{"formula": "CdTe (cadmium(II) telluride)", "case": "(110) slab", "xc": "r2SCAN+rVV10", "VBM depth below vacuum [eV]": 5.52, "experimental value": "ionisation energy 5.78 eV ((110) face)"}
{"formula": "chalcopyrite copper aluminum sulfide", "case": "(110) slab", "xc": "DFT (r2SCAN)", "VBM depth below vacuum [eV]": 5.65}
{"formula": "CoC5H5O4NS·3H2O", "sg": "P21", "case": "(100) surface", "xc": "r2SCAN+rVV10", "VBM depth below vacuum [eV]": 5.16}
{"formula": "AgHg₂GaTe₄", "sg": "I-42m, tetragonal", "case": "(001) slab", "xc": "r2SCAN+rVV10", "VBM depth below vacuum [eV]": 5.25}
{"formula": "chalcopyrite magnesium silicon arsenide", "case": "(110) slab", "xc": "DFT (r2SCAN)", "VBM depth below vacuum [eV]": 5.46}
{"formula": "BaAgP", "sg": "P6₃/mmc, hexagonal", "case": "(10-12) slab", "xc": "DFT (r2SCAN)", "VBM depth below vacuum [eV]": 3.04}
{"formula": "BaSn₃S₄", "sg": "R-3m, rhombohedral", "case": "(01-18) slab", "xc": "r2SCAN+rVV10", "VBM depth below vacuum [eV]": 3.88}
{"formula": "LaMn₂GeN", "sg": "Cmcm, orthorhombic", "case": "(112) slab", "xc": "DFT (r2SCAN)", "VBM depth below vacuum [eV]": 3.68}
{"formula": "Cu2TcI6", "sg": "R-3", "case": "(0001) surface", "xc": "DFT (r2SCAN)", "VBM depth below vacuum [eV]": 5.63}
{"formula": "CuSb₂F₁₂ (copper(II) hexafluoroantimonate)", "sg": "P-1, triclinic", "case": "(001) slab", "xc": "r2SCAN+rVV10", "VBM depth below vacuum [eV]": 9.37}
{"formula": "CaV2O6", "sg": "C2/m", "case": "(20-1) surface", "xc": "DFT (r2SCAN)", "VBM depth below vacuum [eV]": 8.54}
{"formula": "CuAu-type InGaAs₂", "case": "(112) slab", "xc": "r2SCAN+rVV10", "VBM depth below vacuum [eV]": 5.13}
{"formula": "α-germanium(II) sulfide", "case": "(100) slab", "xc": "r2SCAN+rVV10", "VBM depth below vacuum [eV]": 5.07, "experimental value": "GeS (orthorhombic (GeS-type, Pnma)): ionisation energy 5.7 eV (photoemission)"}
{"formula": "AgGa(SeO4)2", "sg": "R-3", "case": "(0001) surface", "xc": "r2SCAN+rVV10", "VBM depth below vacuum [eV]": 6.92}
{"formula": "Cs2ZrBi2", "sg": "Ibam", "case": "(010) surface", "xc": "DFT (r2SCAN)", "VBM depth below vacuum [eV]": 2.38}
{"formula": "YBiO₄", "sg": "P2/c, monoclinic", "case": "(11-1) slab", "xc": "DFT (r2SCAN)", "VBM depth below vacuum [eV]": 7.08}
{"formula": "Ho₃O₄Cl", "sg": "Cmcm, orthorhombic", "case": "(110) slab", "xc": "r2SCAN+rVV10", "remark": "4f levels left out", "VBM depth below vacuum [eV]": 6.18}
{"formula": "Na₃BiO₃", "sg": "I-43m, cubic", "case": "(100) slab", "xc": "DFT (r2SCAN)", "VBM depth below vacuum [eV]": 4.47}
{"formula": "CsBa₂Cr₂F₁₁", "sg": "I4/mmm, tetragonal", "case": "(101) slab", "xc": "r2SCAN+U", "VBM depth below vacuum [eV]": 5.53}
{"formula": "BaSeF", "sg": "Cmce, orthorhombic", "case": "(311) slab", "xc": "r2SCAN+rVV10", "VBM depth below vacuum [eV]": 3.97}
{"formula": "LaBi₂O₄Cl", "sg": "P2₁/c, monoclinic", "case": "(100) slab", "xc": "DFT (r2SCAN)", "VBM depth below vacuum [eV]": 6.64}
{"formula": "LaPS", "sg": "Pnma, orthorhombic", "case": "(001) slab", "xc": "DFT (r2SCAN)", "VBM depth below vacuum [eV]": 5.10}
{"formula": "Ca₃Al₂O₆ (C3A)", "sg": "I4/mmm, tetragonal", "case": "(001) slab", "xc": "DFT (r2SCAN)", "VBM depth below vacuum [eV]": 4.43}
{"formula": "Na₃SbO₄ (trisodium antimonate)", "sg": "P2/c, monoclinic", "case": "(10-1) slab", "xc": "DFT (r2SCAN)", "VBM depth below vacuum [eV]": 5.38}
{"formula": "Cs3OBr", "sg": "P63/mmc", "case": "(10-10) surface", "xc": "r2SCAN+rVV10", "VBM depth below vacuum [eV]": 2.93}
{"formula": "RbGd2CuTe4", "sg": "Cmcm", "case": "(130) surface", "xc": "DFT (r2SCAN)", "VBM depth below vacuum [eV]": 4.48}
{"formula": "Li2PbGeS4", "sg": "I-42m", "case": "(101) surface", "xc": "DFT (r2SCAN)", "VBM depth below vacuum [eV]": 5.44}
{"formula": "chalcopyrite copper gallium ditelluride", "case": "(110) slab", "xc": "r2SCAN+rVV10", "VBM depth below vacuum [eV]": 4.88}
{"formula": "hexagonal zinc telluride", "sg": "P6₃mc, hexagonal", "case": "(11-20) slab", "xc": "r2SCAN+rVV10", "VBM depth below vacuum [eV]": 5.43, "experimental value": "ZnTe (phase not stated): ionisation energy 5.76 eV (photothreshold)"}
{"formula": "Au₂I₃Cl", "sg": "P-1, triclinic", "case": "(011) slab", "xc": "r2SCAN+rVV10", "VBM depth below vacuum [eV]": 6.01}
{"formula": "HfWO₄", "sg": "P2/c, monoclinic", "case": "(110) slab", "xc": "DFT (r2SCAN)", "VBM depth below vacuum [eV]": 5.13}
{"formula": "monoclinic scandium oxide fluoride", "sg": "P2₁/c, monoclinic", "case": "(100) slab", "xc": "DFT (r2SCAN)", "VBM depth below vacuum [eV]": 7.67}